Relaxed structures from a DFT study of La on Mg's site in MgF2 (P42/mnm)

They can include metastable forms and reference structures, such as a clean host or a free molecule. Learned potentials proposed many of the starting structures, and made any amorphous part.

A periodic cell (F52LaMg25, charge +1), relaxed in r2SCAN with forces of up to 0.11 eV/Å left:
78
Lattice="9.2388 0 -3.0447 0 4.6194 -9.1341 4.6194 9.2388 0" pbc="T T T"
Mg 6.854 6.973 -10.602
F 10.164 8.301 -10.635
F 8.316 10.081 -10.63
Mg 11.422 11.438 -10.611
F 10.099 12.905 -10.624
F 8.252 5.594 -10.336
F 10.657 6.032 -9.151
Mg 4.648 9.316 -9.154
F 12.419 12.458 -9.162
Mg 4.601 4.648 -9.13
F 5.958 6.063 -9.105
F 1.629 6.181 -9.139
F 3.302 7.926 -9.139
F 7.799 7.863 -9.11
Mg 9.24 9.175 -9.109
F 10.596 10.591 -9.09
F 5.956 10.801 -9.139
F 7.727 12.554 -9.142
Mg 9.238 4.617 -8.933
F 5.554 8.386 -7.651
F 12.961 10.195 -7.706
F 5.493 3.705 -7.638
F 3.72 5.556 -7.592
Mg 6.913 6.942 -7.594
Mg 2.438 7.038 -7.568
F 10.143 8.298 -7.593
F 8.327 10.123 -7.632
F 3.7 10.174 -7.624
Mg 7.007 11.524 -7.565
Mg 11.522 11.558 -7.623
F 8.305 5.536 -7.52
F 0.979 3.65 -7.303
F 3.281 3.199 -6.06
F 7.774 3.254 -6.109
Mg 4.632 4.628 -6.092
F 6.016 6.021 -6.092
F 10.612 5.964 -6.137
F 7.847 7.835 -6.087
Mg 9.229 9.229 -6.09
Mg 4.655 9.273 -6.147
F 6.086 10.607 -6.073
F 10.578 10.66 -6.123
Mg 9.208 4.584 -6.034
F 3.25 7.893 -6.044
F 12.875 10.213 -4.894
F 5.559 8.321 -4.661
Mg 2.342 2.298 -4.558
Mg 6.85 2.338 -4.62
F 10.162 3.68 -4.556
F 3.718 5.559 -4.589
Mg 11.426 6.818 -4.613
Mg 2.311 6.929 -4.568
Mg 6.95 6.914 -4.586
F 10.145 8.302 -4.589
F 0.903 3.661 -4.474
F 5.534 3.736 -4.547
F 8.307 5.47 -4.528
F 8.372 10.152 -4.543
Mg 4.629 9.237 -3.248
F 3.267 3.266 -3.091
Mg 4.619 4.686 -3.071
F 6.061 5.998 -3.069
F 7.903 7.796 -3.074
Mg 9.261 9.208 -3.051
La 9.231 0.018 -3.046
F 6.145 1.299 -3.039
F 1.445 1.398 -3.019
F 7.911 3.048 -3.042
Mg 9.215 4.541 -3.026
F 10.562 5.932 -3.042
F 12.241 7.672 -3.042
F 3.206 7.824 -3.03
F 5.603 8.269 -1.828
F 3.769 0.953 -1.558
Mg 2.443 2.417 -1.57
F 5.544 3.777 -1.553
Mg 7.004 6.889 -1.575
F 3.697 5.554 -1.544
